- gamma-CuTi-type AgZr, [110] axis strained by +3.6%, remaining dimensions unchanged: rVV10 average DOS within approximately ±0.2 eV of the Fermi level 0.610 states/eV per atom, mean carrier speed at the Fermi energy 4.389 10⁵ m/s, E_strain 13.88 meV per atom, uniaxial stress (tension positive) 5.817 GPa
- ordered MoAs0.5P0.5 (space group P-6m2, no. 187): DFT (PBEsol) (remark: without LO-TO splitting) highest-frequency Γ mode without LO–TO splitting 425 cm⁻¹
- BaPb2As2 (space group P-3m1): PET-MAD-S 1.6 (machine-learned potential) C11 49.15 GPa, C12 49.59 GPa, C13 21.50 GPa, C33 50.85 GPa, C44 20.68 GPa
- rock-salt CsCl (space group Fm-3m): WC computed band gap Eg 5.01 eV; vs experiment: CsCl (Pm-3m): band gap = 8.3 eV
- copper tantalum sulfide Cu3TaS4 (space group I-42m, no. 121): PET-MAD-S 1.6 (machine-learned potential) formation enthalpy -0.67 eV/atom
- hexagonal close-packed Ag: DFT (PBEsol) cell volume per atom 16.6 Å3/atom; vs experiment: volume = 17.81 Å³/atom (diffraction)
- antifluorite GeMg2 (space group Fm-3m, no. 225), at the lattice parameters of Mg2Si: DFT (PBEsol) (remark: without LO-TO splitting) highest-frequency Γ mode without LO–TO splitting 260 cm⁻¹
- Cu-Sn compound Cu3Sn (space group P63/mmc, no. 194): r2SCAN meta-GGA cell volume per atom 14.0 Å3/atom; vs experiment: Cu3Sn (Cmcm): volume = 14.27 Å³/atom (293 K, diffraction)
- antifluorite BBe2: r2SCAN meta-GGA average DOS within approximately ±0.2 eV of the Fermi level 0.236 states/eV per atom, mean carrier speed at the Fermi energy 10.21 10⁵ m/s
- zinc blende SZn (space group F-43m, no. 216), [001] axis strained uniaxially by +1.5%: GW (G0W0@PBE) computed band gap Eg 3.32 eV; vs experiment: unstrained SZn (zinc blende, F-43m): band gap = 3.68 eV (direct, bulk)
- B2NP (space group P3m1): DFT (PBEsol) formation enthalpy -0.34 eV/atom
- gallium aluminum nitride GaAl2N3 (space group I4/mmm, no. 139), [100] axis strained uniaxially by +2%: DFT (PBEsol) cell volume per atom 8.8 Å3/atom